First-principles data

| Formula | Symmetry | Case | Method | Remark | Result | observed |
|---|---|---|---|---|---|---|
| Heusler Cu₂NiSn | - | - | DFT (LDA) | - | V/N 13.0 Å³ per atom | volume 13.26 Å³/atom (diffraction) |
| cubic double perovskite BYNO | - | (111) plane strained biaxially by -1% | rev-vdW-DF2 | doubtful: the result may have an error that comes from the set-up or the analysis | directional harmonic mean hole mass ⟨1/mh*⟩⁻¹ 1.346 m_e | - |
| magnesium metatitanate | I4/mcm, tetragonal | - | DFT (LDA) | - | mean electronic dielectric constant ε∞ 6.387; n_avg (long-wavelength limit, mean over directions) 2.527; optical birefringence (extraordinary minus ordinary) -0.022 | MgTiO3 (geikielite (hexagonal), R-3): refractive index 2.19 (mean index) |
| tungsten titanium oxide (WTi₃O₈) | P2/m, monoclinic | +0.75% shear deformation between [010] and [001] | PET-OMat-S (machine-learned potential) | - | strain energy -0.488 meV/atom; τ -0.078 GPa | - |
| hafnium orthosilicate | C2/m, monoclinic | - | DFT (r2SCAN) | - | V/N 11.1 Å³ per atom | HfSiO4 (I41/amd): volume 10.73 Å³/atom (diffraction) |
| ZnGa₆SiN₈ | Pm, monoclinic | - | WC | - | enthalpy of formation -0.81 eV atom⁻¹ | - |
| Au2Ta2P3Cl3 | Amm2 | - | WC | - | DOS near EF (about ±0.2 eV) 0.414 states/eV per atom | - |
| MoCSi | I4mm, tetragonal | +3% biaxial strain in (001), no Poisson relaxation | rSCAN | - | DOS near EF (about ±0.2 eV) 0.688 states/eV per atom; mean carrier speed at the Fermi energy 4.206 10⁵ m/s | - |